[PBE] Hf₃Ti₄N₇ (R3̄m), -0.8% biaxial strain parallel to (0001): average volume per atom = 10 A^3/atom
[PET-OMat-S+D3(BJ) (machine-learned potential)] Ca₅OSe₄ (I4/mmm), under 2 GPa: average volume per atom = 23 A^3/atom
[PET-OMAD-S (machine-learned potential)] zinc blende HgSe: average volume per atom = 29 A^3/atom [measured: volume = 28.15 Å³/atom (diffraction)]
[PET-MAD-S 1.6 (machine-learned potential)] HfWO4 (P4/mmm): average volume per atom = 10 A^3/atom
[MACE-MPA-0+D3(BJ) (machine-learned potential)] InAl₅Sb₆ (P31m), -1.2% biaxial strain parallel to (101̄0): average volume per atom = 29 A^3/atom
[SevenNet-0 (machine-learned potential)] YRe2SiC (Cmcm), -1% biaxial strain in the (001) plane: average volume per atom = 16 A^3/atom
[PBE+D3(BJ)] NbReS₂Se₂ (P6̄m2), +3% biaxial strain parallel to (0001): average volume per atom = 20 A^3/atom
[vdW-DF2] PtAg₃ (Pm3̄m): average volume per atom = 19 A^3/atom
[PBE+D3(BJ)] TaW₂PtSe₈ (P6̄m2): average volume per atom = 20 A^3/atom
[PBE+D3(BJ)] γ-GaSe, -3% biaxial strain parallel to (0001): average volume per atom = 23 A^3/atom [measured: unstrained GaSe (P63/mmc): volume = 24.13 Å³/atom (diffraction)]
[PBEsol] Ga4AsSb3 (P-43m): average volume per atom = 27 A^3/atom
[PW91] AgLi₂F₃ (Immm), under 4.5 GPa: average volume per atom = 11 A^3/atom
[PBEsol] LaPt₂GeSi (Pmm2), +3% biaxial strain parallel to (100): average volume per atom = 19 A^3/atom
[MACE-MPA-0 (machine-learned potential)] La₃Pb (Pm3̄m): average volume per atom = 33 A^3/atom
[PBE] CuBiH₄ (R3̄m): average volume per atom = 11 A^3/atom
[PBE] KLiTa₂O₆ (Pmm2): average volume per atom = 13 A^3/atom
[r²SCAN] B2 TiCo (Pm-3m): average volume per atom = 13 A^3/atom
[PBEsol+D3(BJ)] BaZnPF (P4/nmm): average volume per atom = 19 A^3/atom [measured: volume = 20.42 Å³/atom (293 K, diffraction)]
[PBEsol] PtPdCo₂ (C2/m): average volume per atom = 13 A^3/atom
[AM05] ordered Ge₀.₂₅Si₀.₇₅O₂ (P3), +1.2% biaxial strain parallel to (0001): average volume per atom = 16 A^3/atom
[SCAN] CaF2-type CoSi₂, under 6 GPa: average volume per atom = 12 A^3/atom [measured: CoSi2 (Fm-3m) at ambient pressure: volume = 12.87 Å³/atom (diffraction)]
[PBE] Ni₄AgCuSn₂ (R3̄m), +1.5% biaxial strain parallel to (101̄0): average volume per atom = 14 A^3/atom
[PBE] GaAlAsSb (P3m1): average volume per atom = 27 A^3/atom
[PET-OMat-S (machine-learned potential)] InGa₂Al₂N₅ (R3m), -2.4% biaxial strain parallel to (112̄0): average volume per atom = 12 A^3/atom
[MACE-MPA-0 (machine-learned potential)] MnCo₃ (P4/mmm), +2% biaxial strain parallel to (001): average volume per atom = 12 A^3/atom
[rigid-ion Morse (force field)] ordered Zr₀.₅Ti₀.₅O₂ (R3̄m), under 1.5 GPa: average volume per atom = 10 A^3/atom
[PBE+U] Mg₈GdIn₄ (C2/m): average volume per atom = 24 A^3/atom
[EAM (force field)] CoNi2Cu2 (R-3m), -1.5% biaxial strain in the (0001) plane: average volume per atom = 11 A^3/atom
[PBEsol] InFe₂GaO₆ (P3̄m1), NSP calculation: average volume per atom = 10 A^3/atom
[SevenNet-l3i5 (machine-learned potential)] Co2ZrSi2 (I4/mmm), -2% biaxial strain in the (110) plane: average volume per atom = 13 A^3/atom
[Vashishta (force field)] SiO2 (Pna21), +2.4% uniaxial strain along [010]: average volume per atom = 14 A^3/atom [measured: unstrained SiO2 (P3121): volume = 12.56 Å³/atom (diffraction)]
[PBE] BiSbO₂Se₂ (Cmmm): average volume per atom = 22 A^3/atom